Calculated properties

Calculations on FeLiAs2O7 in C2, No. 5 with PET-OMat-S (machine-learned potential) yield a V/N of 12.2 Å³ per atom.
With DFT-LDA, we obtain for PbSnSe2 in P4/mmm (remark: doubtful) a Hill-averaged shear modulus GH of 35.34 GPa, a VRH-averaged elastic modulus E of 88.40 GPa, an elastic stiffness coefficient c11 of 103.9 GPa, an elastic stiffness coefficient c12 of 61.45 GPa, an elastic stiffness coefficient c13 of 11.31 GPa and an elastic stiffness coefficient c33 of 156.2 GPa.
With r2SCAN meta-GGA, we obtain for Ag a Poisson's ratio (Voigt–Reuss–Hill average) of 0.368, a longitudinal sound velocity vl (polycrystalline) of 3.725 km s⁻¹, a transverse sound velocity vt of the polycrystalline aggregate of 1.702 km s⁻¹ and a θD from elastic constants of 220.9 K. In experiments on it, the Poisson's ratio is 0.367 (293 K, isotropic aggregate), the longitudinal speed of sound is 3.65 km/s (isotropic), the transverse speed of sound is 1.61 km/s (isotropic) and the Debye temperature is 225 K (bulk).
Calculations on GaInNSb in R3m, No. 160 (+0.8% biaxial strain in the (0001) plane) with DFT (PBEsol) (remark: doubtful) yield an average vF of 4.073 10⁵ m/s.
With DFT-LDA, we obtain for yavapaiite-type MoBaP2O8 (+2% biaxial strain in the (001) plane, other dimensions held) a net magnetic moment μ of 0.17 μ_B/atom.
Calculations on CoFeGe2 in P2_1, No. 4 with DFT (PBEsol) yield a mean distance between the germanium site and the 13 closest atoms of 2.639 angstrom.
With GFN1-xTB (tight binding), we obtain for BN in Fmm2, No. 42 (at 3 GPa) (remark: without LO-TO splitting) a highest phonon wavenumber at q = 0 (without LO–TO splitting) of 1270 1/cm. When BN (hexagonal, P63/mmc) at ambient pressure is measured, the highest zone-centre phonon is 1370 cm⁻¹ (Lorentz oscillator parameters from literature infrared data).
Calculations on InScYN3 in Cm, No. 8 (+1.5% shear strain between [001] and [010]) with r2SCAN meta-GGA yield a calculated Eg (direct) of 1.709 eV.
Calculations on ordered Sn0.25Ge0.75Se0.25S0.25Te0.5 in Pm, No. 6 with DFT (PBE) yield an a of 6.102 angstrom, a b of 4.117 angstrom, a lattice constant c of 8.642 angstrom, a mass density of 5.413 g/cm³, a mean NN distance of 2.690 angstrom and a β (conventional cell) of 96.77 degrees.
With DFT (PBEsol), we obtain for ordered Cs0.5Rb0.5SnCl3 in P4/mmm, No. 123 a V/N of 33.2 Å³ per atom.
With DFT (PBE), we obtain for orthorhombic NiGe in Pnma, No. 62 (+1.6% biaxial strain in the (010) plane) a density of states N(E) averaged over approximately EF ± 0.2 eV of 0.311 states/eV per atom and a mean biaxial stress (tension positive) of 2.061 GPa.
With PET-OMat-S (machine-learned potential), we obtain for ordered GeS0.5Se0.5 in P4/mmm, No. 123 an elastic stiffness coefficient c44 of 20.92 GPa, a Poisson's ratio (Voigt–Reuss–Hill average) of 0.286, a longitudinal sound velocity vl (polycrystalline) of 4.812 km s⁻¹, a transverse sound velocity vt of the polycrystalline aggregate of 2.635 km s⁻¹ and a θD from elastic constants of 314.5 K.